At the r2SCAN level, KLaHf2Se6 (space group P4/mmm) shows a lowest optical phonon at the zone centre (negative if imaginary) of -80.57 cm⁻¹.
According to PET-OMat-S (machine-learned potential), ordered Ba0.5Ca0.5Mg2P2 (space group P2/m) has a lowest optical phonon at the zone centre (negative if imaginary) of 92.78 cm⁻¹.
According to optB88-vdW, CdCl2 (space group R-3m) (shear strain of +1.5% between the [1-100] and [0001] directions) has a lowest optical phonon at the zone centre (negative if imaginary) of 128.3 cm⁻¹.
At the PBE level, HCdOCl (space group P63mc) (+1.2% axial strain in the [11-20] direction) shows a lowest optical phonon at the zone centre (negative if imaginary) of 11.26 cm⁻¹, a mean electronic relative permittivity of 3.477 and a long-wavelength refractive index (mean over directions) of 1.865.
According to MACE-MPA-0 (machine-learned potential), Ir2Si (space group P63/mmc) (at 5 GPa) has a lowest optical phonon at the zone centre (negative if imaginary) of -179.0 cm⁻¹.
At the PBEsol level, GaAlNP (space group P3m1) (+2% biaxial strain in the (0001) plane, other dimensions held) shows a lowest optical phonon at the zone centre (negative if imaginary) of 118.3 cm⁻¹.
According to SevenNet-l3i5 (machine-learned potential), LaYAl2O6 (space group P4/mmm) (-0.8% axial strain in the [001] direction) has a lowest optical phonon at the zone centre (negative if imaginary) of -157.7 cm⁻¹.
According to PET-MAD-S 1.6 (machine-learned potential), TaC (space group F-43m) (shear strain of +6.75% between the [001] and [110] directions) has a lowest optical phonon at the zone centre (negative if imaginary) of 627.8 cm⁻¹.
According to PET-OMAD-S (machine-learned potential), PbGeSi4N8 (space group R3m) has a lowest optical phonon at the zone centre (negative if imaginary) of 133.7 cm⁻¹.
At the PET-OMAD-S (machine-learned potential) level, ZrTa3Si4C8 (space group I-4m2) shows a lowest optical phonon at the zone centre (negative if imaginary) of 89.77 cm⁻¹.
At the PBEsol level, cubic InN (+1.5% axial strain in the [110] direction) shows a lowest optical phonon at the zone centre (negative if imaginary) of 441.5 cm⁻¹.
At the PBEsol level, ordered In0.5Sc0.5N (space group R3m) shows a lowest optical phonon at the zone centre (negative if imaginary) of 106.3 cm⁻¹, a mean electronic relative permittivity of 7.104 and a long-wavelength refractive index (mean over directions) of 2.665.
According to MACE-MPA-0 (machine-learned potential), ScSn2NbO6 (space group Amm2) has a lowest optical phonon at the zone centre (negative if imaginary) of 55.78 cm⁻¹.
According to PBEsol, RbYOSe (space group Pmm2) has a lowest optical phonon at the zone centre (negative if imaginary) of 40.13 cm⁻¹.
According to MACE-MPA-0 (machine-learned potential), Li6FePb2 (space group P-62m) has a lowest optical phonon at the zone centre (negative if imaginary) of -30.57 cm⁻¹.
According to PBE, GaAl2PAs2 (space group Imm2) has a lowest optical phonon at the zone centre (negative if imaginary) of 94.56 cm⁻¹.
At the SevenNet-0 (machine-learned potential) level, alpha-Zr shows a lowest optical phonon at the zone centre (negative if imaginary) of 57.45 cm⁻¹.
At the PBE level, MgSnO3 (space group R3c) (-3% axial strain in the [0001] direction) (remark: doubtful) shows a lowest optical phonon at the zone centre (negative if imaginary) of 186.7 cm⁻¹.
According to optB88-vdW, cuprite (Cu2O) ((111) plane strained biaxially by +2.4%, remaining dimensions unchanged) has a lowest optical phonon at the zone centre (negative if imaginary) of -41.76 cm⁻¹.
According to PET-OMat-S (machine-learned potential), MnFeCo3Pd3 (space group Pmmm) has a lowest optical phonon at the zone centre (negative if imaginary) of 110.9 cm⁻¹.
Measurements on unstrained ThGeO4 (I41/amd) find a refractive index of 1.954 (at 589 nm, along c, polarizing microscope). According to PBEsol, ThGeO4 (space group I41/a) (+1.5% biaxial strain parallel to (001)) has a lowest optical phonon at the zone centre (negative if imaginary) of 111.9 cm⁻¹, a mean electronic relative permittivity of 4.525, a long-wavelength refractive index (mean over directions) of 2.127 and a birefringence (extraordinary less ordinary index) of -0.010.
According to r2SCAN+rVV10, Pb2AlTaO6 (space group Fm-3m) (on the lattice of Ba2AlTaO6) has a lowest optical phonon at the zone centre (negative if imaginary) of -50.24 cm⁻¹.
According to PBE+D3(BJ), rock-salt LaS (+2% biaxial strain parallel to (001)) has a lowest optical phonon at the zone centre (negative if imaginary) of 240.2 cm⁻¹.
According to MACE-MPA-0 (machine-learned potential), ordered SrHf0.5Zr0.5O3 (space group Amm2) has a lowest optical phonon at the zone centre (negative if imaginary) of 18.76 cm⁻¹.
According to PBEsol, ordered Sn0.5Si0.5O2 (space group Cmmm) (+1% biaxial strain parallel to (010)) has a lowest optical phonon at the zone centre (negative if imaginary) of 151.4 cm⁻¹.
According to PBEsol, stannite Ag2ZnSnS4 has a lowest optical phonon at the zone centre (negative if imaginary) of 40.00 cm⁻¹.
At the MACE-MPA-0 (machine-learned potential) level, Ni2SiAs (space group Pmn21) shows a lowest optical phonon at the zone centre (negative if imaginary) of 103.2 cm⁻¹.
According to PET-OMat-S (machine-learned potential), ordered In0.5Ga0.5Sb (space group P3m1) (at 1 GPa) has a lowest optical phonon at the zone centre (negative if imaginary) of 29.69 cm⁻¹.
At the PET-MAD-S 1.6 (machine-learned potential) level, PdAu (space group R-3m) (+1.6% biaxial strain parallel to (0001)) shows a lowest optical phonon at the zone centre (negative if imaginary) of 99.76 cm⁻¹.
At the SevenNet-l3i5 (machine-learned potential) level, CuVAsO6 (space group Cc) shows a lowest optical phonon at the zone centre (negative if imaginary) of 71.04 cm⁻¹.
According to LDA, InGaNAs (space group P3m1) has a lowest optical phonon at the zone centre (negative if imaginary) of 67.32 cm⁻¹.
At the PBEsol level, hexagonal Na3Sb (space group P63/mmc) (keeping the Na3Bi lattice) shows a lowest optical phonon at the zone centre (negative if imaginary) of 43.82 cm⁻¹.